Crystal  Space group  Theory  Atomic volume [Å³ per atom]  observed
AuCu3-type ScIn3  Pm-3m  r2SCAN+rVV10  22  volume 22.18 Å³/atom (diffraction)